Calculated properties

* Al1 Mg4 O8 Ta1 (space group F-43m, cubic), substitutional molybdenum on the tantalum site, substituted fraction x = 1/4: r2SCAN cell length a 8.357 Å, mean distance between the dopant and its 4 nearest neighbours 1.847 Å, atomic volume change ΔΩ/Ω0 -0.153 %
* Pd2 Ru1 Ta1 (space group P4/mmm, tetragonal): r2SCAN cell length a 3.827 Å, lattice parameter c 4.066 Å
* Ca2 Mo1 O5 (space group I4mm, tetragonal): r2SCAN+rVV10 cell length a 5.765 Å, theoretical density 3.377 g/cc, ⟨dNN⟩ 1.951 Å, Ca–neighbour distance averaged over the 4 closest atoms 2.309 Å
* Al1 Cr1 Cu1 (space group P4/nmm, tetragonal): r2SCAN cell length a 2.942 Å, lattice parameter c 8.515 Å, theoretical density 6.421 g/cc, ⟨dNN⟩ 2.464 Å, separation of the closest pair of atoms 2.376 Å
* V3Co (space group Pm-3n), Zn substituting for Co, 1 in 8: r2SCAN cell length a 4.630 Å, mean distance between the dopant and its 12 nearest neighbours 2.627 Å, atomic volume change ΔΩ/Ω0 0.939 %
* Ge1 Hg1 Rb2 Se4, (001) slab, ca. 14 Å thick, in the ordered crystal's own setting: PBEsol cell length a 8.178 Å, ⟨dNN⟩ 2.643 Å, height difference Δz between the highest and lowest atoms 13.55 Å
* Ni1 O4 Te1 (space group P21/c, monoclinic): r2SCAN cell length a 5.526 Å, b 4.649 Å, lattice parameter c 5.575 Å; vs experiment: a = 5.547 Å (powder X-ray diffraction, on the paper's own axes)
* Cu2 Ni3 Y1 (space group P6/mmm, hexagonal): PBEsol cell length a 4.881 Å, lattice parameter c 3.910 Å